Crystal	Symmetry	System	Method	Lowest Ce³⁺ 4f–5d absorption energy [eV]	Emission energy E$_{em}$ of the 5d → 4f transition of Ce³⁺ [eV]
Sr(H$_2$PO$_2$)$_2$	C2/c	-	PBEsol ΔSCF, scaled to measurement	3.76	3.48
LaBr$_2$F	P6$_3$/mmc	-	PBEsol ΔSCF, scaled to measurement	3.93	3.77
SrIBr	Pnma	-	PBEsol ΔSCF, scaled to measurement	4.04	3.45
Sr3H2(BH4)2F2	P-1	site: Sr1	PBEsol ΔSCF, scaled to measurement	1.84	1.37